DFT results

With DFT-PBE, we obtain for Ge (remark: doubtful) a mean coefficient of linear thermal expansion at T = 300 K of 7.183 ppm/K and a Grüneisen parameter at 300 K of 0.794. As measured, it has a linear thermal expansion coefficient of 5.6 10⁻⁶/K (diamond, 297 K) and a Grüneisen parameter of 0.72 (at normal volume (V/V0 = 1)). With PET-OMAD-S (machine-learned potential), we obtain for rock salt CaS a G_VRH of 40.20 GPa, an isotropic Young's modulus in the Voigt–Reuss–Hill (VRH) scheme of 99.08 GPa, a second-order elastic constant C11 of 134.8 GPa, a second-order elastic constant C12 of 25.05 GPa, a second-order elastic constant C44 of 32.58 GPa and a Voigt-Reuss-Hill Poisson ratio ν_VRH of 0.232. With GFN1-xTB (tight binding), we obtain for c-BP (under biaxial strain of +1.5% in the (110) plane, other dimensions fixed) a harmonic mean of the directional hole effective masses of 0.234 m_0, an E(ε) − E(0) of 6.910 meV atom⁻¹ and a mean in-plane stress σ∥ (positive = tensile) of 5.948 GPa. Calculations on VAlB (space group Cmcm) with DFT-PBEsol (remark: without LO-TO splitting) yield a highest Γ-point phonon frequency of 862 cm^-1. Calculations on B1 MgS with GW (G0W0@PBE) yield a calculated minimum direct band gap of 5.226 eV. With DFT-r2SCAN, we obtain for Be1 Se2 Zn1 (space group P-4m2) an E_mix (ref. ZnSe and BeSe, both F-43m) of 26.27 meV atom⁻¹. With DFT-PBE, we obtain for S1 Se1 Zn2 (space group P-4m2) (-3% equibiaxial strain in (001)) an E(ε) − E(0) of 11.19 meV atom⁻¹ and a mean in-plane stress σ∥ (positive = tensile) of -2.617 GPa. With DFT-PBEsol, we obtain for Sr4Te3O (space group Pm-3m) a cell volume per atom of 32.6 A^3/atom. With DFT-r2SCAN, we obtain for C54 TiSi2 (ε_[010] = -0.75%, uniaxial) a density of states within about 0.2 eV of the Fermi energy of 0.337 states/eV per atom, a free-carrier plasma energy averaged over all directions of 5.391 eV and an orientationally averaged ρλ figure of merit of 12.01 10⁻¹⁶ Ω m². In the lab, unstrained TiSi2 (Fddd) shows a plasma energy of 4.2 eV (Drude fit to optical constants). Calculations on In1 N2 Sc1 (space group P4/nmm) with DFT-PBEsol yield a cell volume per atom of 11.9 A^3/atom. With DFT-PBEsol, we obtain for N2 Sc1 Y1 (space group P3m1) (remark: without LO-TO splitting) a highest Γ-point phonon frequency of 547 cm^-1. With PET-OMat-S (machine-learned potential), we obtain for InAl2PAs2 (space group P3m1) a cell volume per atom of 24.4 A^3/atom. With PET-OMAD-S (machine-learned potential), we obtain for As1 In3 P1 Sb1 (space group Imm2) (remark: without LO-TO splitting) a highest Γ-point phonon frequency of 286 cm^-1. Calculations on 3C-SiC (space group F-43m) (+2% uniaxial strain along [110]) with WC (remark: doubtful: the result may have an error that comes from the set-up or the analysis) yield a me* of 0.30 m_0. Experimentally, unstrained SiC (cubic, F-43m) has an electron mass of 0.345 m_e (average mass at X valley). Calculations on Al4 La1 (space group I4/mmm) with DFT-PBEsol yield a D_calc of 3.949 g cm⁻³, a mean NN distance of 2.734 angstrom, a lattice parameter along the a axis of 4.296 angstrom, a cell parameter along the c axis of 11.25 angstrom and a mean distance d_avg of the 16 nearest atoms from the La site of 3.416 angstrom. Experimentally, it has a density of 4.08 g/cm³ (tetragonal, X-ray density) and a = 4.48 Å (D1_3). With DFT-r2SCAN, we obtain for HfWC (space group P3m1) a density of states within about 0.2 eV of the Fermi energy of 0.241 states/eV per atom, a Fermi velocity averaged over the Fermi surface of 2.386 10⁵ m/s, a G_VRH of 127.6 GPa, an isotropic Young's modulus in the Voigt–Reuss–Hill (VRH) scheme of 326.9 GPa, a second-order elastic constant C11 of 437.9 GPa and a second-order elastic constant C12 of 162.5 GPa. Calculations on SiTiN2 (space group R-3m) with DFT-r2SCAN yield a formation energy of -1.11 eV atom⁻¹. With DFT-PBEsol, we obtain for Al2 Nb3 W3 (space group R32) a lowest Γ-point phonon frequency excluding acoustic modes (imaginary reported as negative) of 77.44 cm^-1. With DFT-PBEsol, we obtain for In1 P1 (-0.5% equibiaxial strain in (001)) a bulk modulus of 68 GPa. Measurements on unstrained In1 P1 (F-43m) find a bulk modulus of 71 GPa (from measured elastic constants). Calculations on Ga1 N1 (-1.6% equibiaxial strain in (11-20)) with PBE+D3 yield an E(ε) − E(0) of 7.085 meV atom⁻¹ and a mean in-plane stress σ∥ (positive = tensile) of -6.061 GPa. With GFN1-xTB (tight binding), we obtain for Al4 As1 P3 (space group P-43m) a longitudinal wave velocity of the polycrystalline aggregate of 6.628 km s⁻¹, a shear sound speed (polycrystalline) of 3.659 km s⁻¹ and a Debye characteristic temperature from elastic data of 437.0 K. With DFT-PBEsol, we obtain for Be2 S1 Se1 (space group P-4m2) (2/2 superlattice) a D_calc of 3.453 g cm⁻³, a mean NN distance of 2.149 angstrom, a lattice parameter along the a axis of 3.530 angstrom, a cell parameter along the c axis of 9.963 angstrom, a mean interatomic distance between selenium and its 4 nearest neighbouring atoms of 2.200 angstrom and a mean interatomic distance between sulfur and its 4 nearest neighbouring atoms of 2.121 angstrom. With DFT-PBEsol, we obtain for NiAs-type SnCu (space group P63/mmc) (at 6 GPa) a density of states within about 0.2 eV of the Fermi energy of 0.289 states/eV per atom, a Fermi velocity averaged over the Fermi surface of 11.58 10⁵ m/s, a free-carrier plasma energy averaged over all directions of 8.364 eV, a Drude ħω_p (ab-plane component) of 8.705 eV, an intraband plasma frequency ωp (E ∥ c) of 7.637 eV and an orientationally averaged ρλ figure of merit of 8.847 10⁻¹⁶ Ω m². With DFT-PBE, we obtain for rock-salt KCl (space group Fm-3m) a bulk modulus of 17 GPa. Measurements on it find a bulk modulus of 17 GPa (single crystal, from elastic constants).